First-principles data

Task: estimate the DFT (PBE) result for the (100) surface plane of orthorhombic WMo2 (Fmmm, no. 69) (4.7 Å film).
Answer: DOS within ~0.2 eV of E_F 1.450 states/eV per atom

Task: estimate the r2SCAN meta-GGA result for V_S[0] (next to 2 Ta and 1 W) in a sheet of TaNbWSe4S2 (27-atom cell, from the pure elements).
Answer: formation energy 3.42 eV

Q: What does LDA+U give for orthorhombic ordered VOCl0.5Br0.5 (Pmm2, no. 25)?
A: The total magnetic moment per atom is 0.67 μ_B/atom.

Task: estimate the DFT (PBEsol) result for rhombohedral ordered Cd0.2Zn0.8S (R3m, no. 160).
Answer: bulk modulus 74 GPa

Q: What does DFT (PBE) give for V_W[0] in a sheet of WS2 (36-atom cell)?
A: The electron affinity is 5.39 eV.

Task: estimate the r2SCAN meta-GGA result for the (110) surface plane of body-centered cubic Ra (10.7 Å film).
Answer: work function 2.30 eV

Task: estimate the r2SCAN meta-GGA result for the (001) surface plane of lautite (CuAsS) (10.7 Å film).
Answer: mean NN distance 2.219 Å, extent of the slab's atomic coordinates along the surface normal 9.791 Å and shortest interatomic contact 2.130 Å

Q: What does DFT (PBE) give for V_Ni[0] in cubic perovskite KNiF3 (40-atom cell) (remark: doubtful)?
A: The cell spin magnetic moment is 0.114 μB and the maximum site-projected spin moment is 1.604 μB.

Task: estimate the DFT (PBEsol) result for Sn_Si (site 2 of 2) in monoclinic ordered Ge0.25Si0.75O2 (C2, no. 5) (1 in 6) (remark: doubtful).
Answer: energy of substitution 4.41 eV

Q: What does DFT (PBEsol) give for cubic ordered KBr0.75Cl0.25 (Im-3m, no. 229)?
A: The crystallographic density D_x is 3.072 g cm⁻³, the mean NN distance is 3.358 Å, the lattice parameter along the a axis is 7.756 Å, the avg. distance from Cl to its 8 NNs is 3.358 Å and the avg. distance from Br to its 8 NNs is 3.358 Å.

Q: What does DFT (PBEsol) give for BaPbSn2S4 (C2/m)?
A: The average volume per atom is 26.4 Å3/atom.

Task: estimate the PBE+D3(BJ) result for the (11-20) surface plane of rhombohedral GaAlO3 (R3c, no. 161) (4.9 Å film).
Answer: electron affinity 4.77 eV

Task: estimate the DFT (PBE) result for orthorhombic ordered Sn0.2Si0.6Ge0.2C (C222_1, no. 20).
Answer: average volume per atom 11.9 Å3/atom

Task: estimate the WC result for a slab cut parallel to the (110) plane of AuInSn2 (about 7 Å thick (on the ordered crystal's own axes), with Ag for the outermost In) (remark: doubtful).
Answer: DOS within ~0.2 eV of E_F 0.517 states/eV per atom

Task: estimate the rev-vdW-DF2 result for Hf_Ti in β-Ti3Au (4.17% Hf).
Answer: DOS within ~0.4 eV of E_F 1.112 states/eV per atom

Q: What does DFT (PBEsol) give for the (11-20) surface of Ge3Si3C2 (P3m1) (8.4 Å film)?
A: The specific surface energy is 0.56 J/m^2.

Task: estimate the DFT (PBE) result for the (11-20) surface plane of rhombohedral LaYSb2 (R-3m, no. 166) (6.8 Å film).
Answer: specific surface energy 1.02 J/m^2

Task: estimate the PBE+D3(BJ) result for S substituting for Se in HfTeSe (P3m1) (1 in 9).
Answer: lattice parameter along the a axis 3.785 Å, lattice constant c 6.371 Å, mean dopant-site bond length (CN = 3) 2.529 Å and ΔV/V (per-atom volumes) -0.459 %

Task: estimate the DFT (PBEsol) result for Pd substituting for Co in ScZrCo4 (F-43m) (1 in 16).
Answer: DOS within ~0.4 eV of E_F 1.175 states/eV per atom and spin polarisation of the electronic states near the Fermi level -34.14 %

Task: estimate the revPBE result for the (100) surface plane of monoclinic ordered PbSe0.6Te0.4 (C2/m, no. 12) (6.5 Å film).
Answer: calculated lowest direct bandgap 0.586 eV

Task: estimate the r2SCAN+rVV10 result for monoclinic ordered GeSb2Se0.5Te3.5 (Cm, no. 8).
Answer: lattice parameter along the a axis 27.93 Å, lattice parameter b 4.214 Å, lattice constant c 7.289 Å, crystallographic density D_x 6.234 g cm⁻³, mean NN distance 2.943 Å and conventional unit-cell parameter β 94.91 °

Q: What does DFT (PBE) give for Te_Se[0] in monoclinic ordered GeS0.25Se0.25Te0.5 (Pm, no. 6) (32-atom cell)?
A: The calculated largest gap near E_F is 0.662 eV and the calculated ε(lowest unoccupied) − ε(highest occupied) is 0.662 eV.

Task: estimate the DFT (PBEsol) result for a slab cut parallel to the (11-20) plane of Bi (about 9 Å thick, with Ge for the outermost Bi).
Answer: DOS within ~0.2 eV of E_F 0.390 states/eV per atom

Q: What does DFT (PBEsol) give for a slab cut parallel to the (110) plane of InSb (about 9 Å thick)?
A: The lattice parameter along the a axis is 4.594 Å, the lattice parameter b is 6.497 Å, the mean NN distance is 2.811 Å and the thickness between the outermost atoms is 7.588 Å.

Task: estimate the BLYP result for the (110) surface plane of orthorhombic FePtNi2 (Imma, no. 74) (6.3 Å film).
Answer: DOS within ~0.2 eV of E_F 0.934 states/eV per atom, spin polarisation of the electronic states near the Fermi level -58.81 % and maximum site-projected spin moment 3.093 μB

Task: estimate the DFT (PBEsol) result for Y_Nb (site 2 of 3) in trigonal NbSiC2 (P3m1, no. 156) (1 in 9).
Answer: lattice parameter along the a axis 3.232 Å, lattice constant c 16.35 Å, mean dopant-site bond length (CN = 4) 2.370 Å and ΔV/V (per-atom volumes) 1.550 %

Q: What does DFT (PBEsol) give for a (100) film of NaAlSi (about 8 Å thick, with Tl for the outermost Al)?
A: The mean NN distance is 2.725 Å, the thickness between the outermost atoms is 6.857 Å and the distance from a substituent to the closest unsubstituted atom of the slab is 2.662 Å.

Task: estimate the DFT (PBEsol) result for the (10-10) surface of wurtzite AlP (P63mc) (10.0 Å film).
Answer: IP 5.69 eV

Task: estimate the DFT-LDA result for a sheet of 4H-SnS2 (P63mc) (1 layer).
Answer: calculated lowest direct bandgap 1.735 eV
Experiment gives bulk SnS2 (P-3m1) a smallest direct gap of 2.88 eV (optical measurement).

Q: What does MACE-MPA-0 (machine-learned potential) give for a neutral H interstitial in ZnO (F-43m) (32-atom cell, O-rich)?
A: The formation energy is 0.80 eV.

Q: What does r2SCAN+D3(BJ) give for trigonal GeSSe (P3m1, no. 156)?
A: The ΔH_f is -0.24 eV atom⁻¹.

Task: estimate the RPBE result for V_Hf[0] in a sheet of Hf2SnS6 (27-atom cell) (remark: doubtful).
Answer: IP 6.36 eV